First-principles data

GaTe, sheet; PBEsol; ionization potential 5.3 eV
Ge2SnSiO8 (Pm, #6); PBEsol; lattice constant a 4.447 Å; lattice constant b 2.925 Å; lattice constant c 8.963 Å; density 5.983 g/cm³; mean distance to the nearest neighbour 1.870 Å; β of the conventional cell 90.62 °
chromium mononitride (P-6m2, #187), +3.38% shear strain between [1-100] and [11-20]; LAK; density of states within about 0.2 eV of the Fermi level 0.736 states/eV per atom; mean Fermi velocity 3.226 10⁵ m/s; energy relative to the unstrained cell 7.439 meV/atom; shear stress 8.612 GPa
ScSn2 (I41/amd); PBE; volume 24 Å³ per atom
Al2InPAs2 (Imm2, #44), +2.4% biaxial strain in the (010) plane, other dimensions held; PET-MAD-S 1.6 (machine-learned potential); energy relative to the unstrained cell 13.32 meV/atom; mean in-plane stress, positive in tension 3.591 GPa
TaWMo2N4 (P3m1), -1.5% uniaxial strain along [0001], other dimensions held; PBEsol; density of states within about 0.2 eV of the Fermi level 0.341 states/eV per atom; energy relative to the unstrained cell 6.247 meV/atom; uniaxial stress, positive in tension -12.36 GPa
pilsenite (Bi4Te3) (R-3m, #166), -3% biaxial strain in the (0001) plane; SevenNet-0+D3(BJ) (machine-learned potential); volume 33 Å³ per atom [experiment: unstrained Bi4Te3 (R-3m): volume 34.22 Å³/atom (diffraction)]
cubic perovskite CsCaCl3 (Pm-3m); PBE; density 2.847 g/cm³; mean distance to the nearest neighbour 2.957 Å; lattice constant a 5.462 Å; mean distance from the Ca site to its 6 nearest neighbours 2.731 Å [experiment: density 2.9 g/cm³, a = 5.396 Å (perovskite)]